When Zn2SiTe4 [I-42m] is calculated with r2SCAN+rVV10, the shear modulus G is 20 GPa and the E-modulus is 52 GPa.
We ran r2SCAN+U on SrBi3Fe3TiO12 [P1, triclinic] and found that its ΔE_f is -2.00 eV/atom.
When LaAuIn (P-62m) is measured, the volume is 24.79 Å³/atom (diffraction). We ran r²SCAN on LaAuIn intermetallic [P-62m, hexagonal] and found that its cell volume per atom is 25.4 Å³ per atom.
We ran r²SCAN on the (110) surface plane of Rb2CdSiSe4 [I-42m, tetragonal] (remark: may be polar) and found that its specific surface energy is 0.87 J m⁻².
When the (001) surface of MgGaAlO4 [Imma] is calculated with r²SCAN (remark: may be polar), the specific surface energy is 2.26 J m⁻².
As measured, Hf3AlN (phase not stated) has a density of 11.2 g/cm³ (ceramic). We ran r²SCAN on hafnium aluminum nitride (Hf3AlN) [Cmcm, orthorhombic] and found that its crystallographic density D_x is 11.52 g/cm3, its E_compound − E_competing phases is -35 meV per atom, its cohesive energy of the solid is 6.55 eV/atom and its DOS at E_F is 0.46 per eV per atom.
When the (102) surface plane of silver zinc indium sulfide (AgZn2InS4) [I-42m, tetragonal] is calculated with r2SCAN+rVV10, the ionization energy is 5.97 eV.
When Cu3PSe3S [Cm] is calculated with r2SCAN+rVV10, the cell volume per atom is 19.3 Å³ per atom.
When cerium neodymium sulfide (CeNdS2) [R-3m, rhombohedral] is calculated with r2SCAN+rVV10, the elongation of the Wulff polyhedron is 1, the Wulff shape flatness is 1.001, the area fraction of the dominant facet family in the Wulff shape is 98 %, the Wulff-shape surface energy Σγ_hkl A_hkl/ΣA_hkl is 0.87 J m⁻² and the formation energy of a 5 nm nanoparticle is -2.163 eV/atom.
We ran r2SCAN+rVV10 on the (101) surface plane of HP3-SiS2 and found that its specific surface energy is 0.89 J m⁻².
When ZrCuSiAs-type LaZnAsO (gap: HSE06, wavelength: 589, thickness: 500) is calculated with an independent-particle absorption spectrum (r2SCAN, shifted to HSE06's gap), the calculated optical absorption edge minus bandgap is 1.21 eV, the refractive index at 589 nm is 3.27 and the 589 nm birefringence is 0.299.
When ZrMnPd6 [P4/mmm] is calculated with r²SCAN, the cell volume per atom is 15.5 Å³ per atom.
When Zn3(AsO4)2·4H2O [P-1, triclinic] is calculated with HSE06, the ΔE_f is -1.27 eV/atom.
When UPtZn intermetallic [Pnma, orthorhombic] is calculated with r²SCAN (remark: the magnetic order is undecided), the highest magnetic moment on any atom is 2.25 Bohr magnetons, the volume magnetization μ_0M is 0.00 T, the magnitude of the spin polarisation of the Fermi-level density of states is 0.00 % and the energy advantage of parallel spin alignment over the best alternative arrangement is -3 meV per magnetic atom.
As measured, Zr3GeO8 (I-42m) has a volume of 10.91 Å³/atom (diffraction). When Zr3GeO8 [I-42m, tetragonal] is calculated with r²SCAN, the cell volume per atom is 11.0 Å³ per atom.
When barium magnesium oxide (BaMg2O3) [Immm, orthorhombic] is calculated with r2SCAN, quasi-harmonic to first order, the direction-averaged linear expansion coefficient α_L(300 K) computed with the r2SCAN functional is 11.4 ×10⁻⁶ K⁻¹, the linear thermal expansivity α averaged from 300 K to 1000 K using the r2SCAN meta-GGA is 13.1 ×10⁻⁶ K⁻¹, the r2SCAN Grüneisen parameter γ at 300 K is 1.54 and the constant-volume thermal pressure coefficient at 300 K from the r2SCAN functional is 3.85 MPa/K.
Experimentally, LuBO3 (phase not stated) has a density of 6.9 g/cm³. When calcite LuBO3 [R-3c, rhombohedral] is calculated with HSE06, the calculated smallest valence-to-conduction band separation at the same k-point is 7.28 eV, the calculated band-gap energy (incl. SOC) is 6.90 eV, the crystallographic density D_x is 6.83 g/cm3 and the E_compound − E_competing phases is 18 meV per atom.
When the (211) surface of cubic BaTiO3 [Pm-3m] is calculated with r²SCAN, the ionization energy is 6.15 eV.
We ran r²SCAN on CsCl-type VTc and found that its crystallographic density D_x is 9.10 g/cm3, its E_compound − E_competing phases is -96 meV per atom, its cohesive energy of the solid is 5.92 eV/atom and its DOS at E_F is 0.32 per eV per atom.
When the (011) surface plane of lanthanum gallium telluride (LaGaTe2) [P2_1/m, monoclinic] is calculated with PET-MAD, on structures that it relaxed and DFT didn't (remark: on (011), next to Ga, La and Te), the E_a(H2(g) dissociative adsorption, MLIP//MLIP) is 0.87 eV, the activation energy for H2* dissociation (ML potential energies and geometries) is 1.01 eV, the transition-state energy for H2 dissociation (MLIP energies and geometries) is 0.87 eV and the MLIP energy of adjacent coadsorbed H2 fragments (MLIP-relaxed structures) is 0.84 eV.
When silver niobium nitride (AgNb31N32) [Pm-3m, cubic] is calculated with r²SCAN, the ΔE_f is -1.05 eV/atom.
When In24ReAs7Se24 [P1, triclinic] is calculated with HSE06, the calculated smallest valence-to-conduction band separation at the same k-point is 0.95 eV.
Experiment gives Zn2TiO4 (alloy, Fd-3m) a formation enthalpy of -1652 kJ/mol (298.15 K, critical compilation of thermochemical measurements). We ran r²SCAN on Zn2TiO4 [I-42d] and found that its ΔE_f is -2.32 eV/atom.
We ran r²SCAN on strontium zirconium phosphide (SrZrP2) [R-3m, rhombohedral] and found that its ΔE_f is -1.43 eV/atom.
When the (11-23) surface plane of Zr9O2N4 [P-3c1, trigonal] is calculated with r²SCAN, the E_ad of H using r²SCAN is -1.30 eV.
We ran r²SCAN on Ti2Rh intermetallic [I4/mmm, tetragonal] and found that its mean formation energy of a set of vacancies is 2.19 eV.
In the lab, Sc2Si2O7 (C2/m) shows a Young's modulus of 229 GPa (beta (type C), ceramic, 300 K, nanoindentation). We ran r2SCAN+rVV10 on thortveitite (Sc2Si2O7) [C2/m, monoclinic] and found that its shear modulus G is 78 GPa and its E-modulus is 204 GPa.
We ran r2SCAN+rVV10, for its lowest face on Ba3In2Sn3 [Cmcm] and found that its surface energy is 0.41 J m⁻² and its WF is 2.44 eV.
We ran r²SCAN on the (001) surface plane of anti-ThCr2Si2-type Gd2BiO2 and found that its r2SCAN energy change on adsorption of H2 without dissociation is -0.16 eV.
When the (116) surface plane of ordered Cu2Hg0.6Zn0.4GeS4 [C2, monoclinic] is calculated with r²SCAN (remark: may be polar), the specific surface energy is 0.54 J m⁻².
When Bi4As2Se3 [P-3m1, trigonal] is calculated with r2SCAN with spin-orbit coupling, the E_inv (r2SCAN, negative for inverted bands) is -0.34 eV.
We ran r²SCAN on the (120) surface plane of sodium copper gallium oxide (NaCu7Ga8O16) [C2/m, monoclinic] and found that its specific surface energy is 0.79 J m⁻².